TiPd2 in I4/mmm, No. 139 | HSE06 (remark: without LO-TO splitting) | top optical phonon: 216 cm⁻¹
In2AlGaSe6 in P1, No. 1, under an applied pressure of 2 GPa | r²SCAN (remark: without LO-TO splitting) | top optical phonon: 413 cm⁻¹
NOClF4 in I4cm, No. 108, under an applied pressure of 4.5 GPa | HSE06+D3 (remark: without LO-TO splitting) | top optical phonon: 2448 cm⁻¹
MgSc2Ga in P4/mmm, No. 123 | HSE06 (remark: without LO-TO splitting) | top optical phonon: 305 cm⁻¹
SrSb2SnO6 in R3, No. 146, uniaxial strain ε = +4.5% along [0001] | PBEsol (remark: without LO-TO splitting) | top optical phonon: 663 cm⁻¹
anticotunnite lithium oxide, uniaxial ε_[010] = +1%, ε⊥ = 0 | PBEsol (remark: without LO-TO splitting) | top optical phonon: 662 cm⁻¹ [lab value: unstrained Li2O (antifluorite, Fm-3m): highest zone-centre phonon = 520 cm⁻¹ (powder, Raman spectroscopy)]
In3GaPSb3 in R3m, at 1 GPa | PBEsol (remark: without LO-TO splitting) | top optical phonon: 302 cm⁻¹
In3AlSbAs3 in Amm2, No. 38 | LDA (remark: without LO-TO splitting) | top optical phonon: 339 cm⁻¹
MgPb2SnS4 in P2/m, No. 10, uniaxial strain ε = +1.2% along [100] | PET-OMat-S (machine-learned potential) (remark: without LO-TO splitting) | top optical phonon: 240 cm⁻¹
niobium monosulfide (NbS) in P-6m2, No. 187, +1% biaxial strain parallel to (10-10) | SevenNet-0 (machine-learned potential) (remark: without LO-TO splitting) | top optical phonon: 259 cm⁻¹
Hf2CSn MAX phase in P63/mmc | PBEsol (remark: without LO-TO splitting) | top optical phonon: 598 cm⁻¹
BaSr3Mg2Sb4 in Cm, No. 8 | MACE-MPA-0 (machine-learned potential) (remark: without LO-TO splitting) | top optical phonon: 223 cm⁻¹